Simulation summary

When an atomically thin sheet of ordered SnSe₀.₂₅S₁.₇₅ (space group P3m1) (layer number N = 1) is calculated with HSE06@PBE, the computed lowest direct bandgap is 2.153 eV. We ran LAK on a film with its surfaces parallel to the (110) planes of NaCl (thickness ~8 Å, Ag replacing the outermost Na atoms) and found that its computed lowest direct bandgap is 3.034 eV. When the (010) surface of AgCuS (space group Cmcm) (10.1 Å film) is calculated with r2SCAN, the computed lowest direct bandgap is 1.108 eV. Experimentally, bulk AgCuS (room-temperature orthorhombic (beta), Cmc21) has a band gap of 1.25 eV (powder, 300 K, diffuse reflectance). We ran LDA on the (010) surface of In2GaAsSb2 (space group Imm2) (19.9 Å film) (remark: doubtful: the gap is so narrow that the bands may be crossed or inverted) and found that its computed lowest direct bandgap is 0.060 eV. We ran r2SCAN+D4 on the (11-20) surface of HgZnSSe (space group P3m1) (6.1 Å film) and found that its computed lowest direct bandgap is 1.958 eV. We ran PBE on the Ge-IV(110) surface (4.9-Å-thick slab passivated with hydrogen) and found that its computed lowest direct bandgap is 1.502 eV. When the (100) surface of In2AlP2As (space group Imm2) (4.2 Å film) is calculated with HSE06@PBE, the computed lowest direct bandgap is 2.671 eV. We ran PBEsol on CsBiF₆ (space group R-3) and found that its computed lowest direct bandgap is 3.326 eV. We ran HSE06 on the SnSi₂Ge₃(100) surface (space group Pmn2₁) (8.1-Å-thick slab passivated with hydrogen) and found that its computed lowest direct bandgap is 1.841 eV. We ran PBEsol on the SrBiO₂I(100) surface (space group Cmcm) (t_film = 5.9 Å) and found that its computed lowest direct bandgap is 2.629 eV. We ran HSE06@PBE on ordered LiTa₀.₅Nb₀.₅O₃ (space group R-3) (remark: doubtful: the cell's symmetry or starting geometry may have kept it from a lower structure) and found that its computed lowest direct bandgap is 4.842 eV. When the alpha-GaF₃(10-10) surface (t_film = 7.2 Å) is calculated with PBE, the computed lowest direct bandgap is 3.691 eV. Experiment gives bulk GaF3 (rhombohedral, R-3c) a band gap of 9.6 eV. When the (010) surface of marcasite FeS2 (space group Pnnm) (8.1 Å film) is calculated with PBE (remark: doubtful), the computed lowest direct bandgap is 0.220 eV. We ran PBE on the alpha-Rh₂O₃(0001) surface (t_film = 9.3 Å) and found that its computed lowest direct bandgap is 0.453 eV. In the lab, bulk Rh2O3 (III, Pbca) shows a band gap of 1.2 eV. When GeBi₂Te₄ (space group R-3m) is calculated with rev-vdW-DF2, the computed lowest direct bandgap is 0.515 eV. As measured, it has a band gap of 0.18 eV. We ran HSE03 on rock-salt MgO and found that its computed lowest direct bandgap is 5.870 eV. Experiment gives it a band gap of 7.5 eV (rocksalt, direct).